{"formula": "IrCo", "sg": "R-3m", "xc": "SCAN", "density of electronic states g(E) within roughly 0.4 eV on either side of the Fermi level [states/eV per atom]": 1.062, "largest single-site spin moment (m_max) [Bohr magnetons]": 1.870}
{"formula": "PbSiGe2", "sg": "P-4m2", "case": "uniaxial [110] strain of -1%", "xc": "DFT (PBEsol)", "average strain perpendicular to the loading direction [%]": 0.341}
{"formula": "PtO2", "case": "two-dimensional structure", "xc": "DFT (LDA)", "direction-averaged hole mass mh (harmonic mean) [m_0]": 3.468, "average in-plane Young's modulus Y2D [N/m]": 145.6}
{"formula": "Cu2ClBr", "sg": "P3m1", "xc": "optB88-vdW", "electron band mass [m_0]": 0.14}
{"formula": "W3MoS8", "sg": "P-6m2", "xc": "GFN1-xTB (tight binding)", "remark": "doubtful: it relaxed to a cell whose proportions differ from the given one's by over 8%", "C33 [GPa]": 84.77, "C44 [GPa]": 11.04}
{"formula": "Hf10FeSb5", "sg": "I422", "xc": "DFT (PBE)", "largest single-site spin moment (m_max) [Bohr magnetons]": 1.560}
{"formula": "double hexagonal close-packed Fe", "xc": "CHGNet 0.3.0 (machine-learned potential)", "mean atomic volume [Å3/atom]": 10.2, "expt.": "Fe (Im-3m): volume 11.78 Å³/atom (298 K, diffraction)"}
{"formula": "2H-Ag", "xc": "DFT (LDA)", "density of electronic states g(E) within roughly 0.2 eV on either side of the Fermi level [states/eV per atom]": 0.275, "G_VRH [GPa]": 39.25, "modulus of elasticity (Hill average) [GPa]": 107.3, "C11 [GPa]": 200.8, "C12 [GPa]": 122.0, "C13 [GPa]": 88.72, "expt.": "Ag (Fm-3m): shear modulus 29 GPa (polycrystal, cast block, average over directions, torsion); Ag (fcc, Fm-3m): Young's modulus 75.8 GPa"}
{"formula": "SnSi4C5", "sg": "R3m", "xc": "DFT (PBE)", "ΔHf [eV per atom]": 0.05}
{"formula": "AuAgAl4", "sg": "Cccm", "xc": "DFT (PBE)", "remark": "doubtful: it includes the strain energy of another functional's geometry", "ΔHf [eV per atom]": -0.11}
{"formula": "As2S3", "case": "two-dimensional structure", "xc": "PBEsol+D3", "EA [eV]": 3.84}
{"formula": "CsFeMo2O8", "sg": "P-3m1", "xc": "DFT (r2SCAN)", "ΔHf [eV per atom]": -2.13}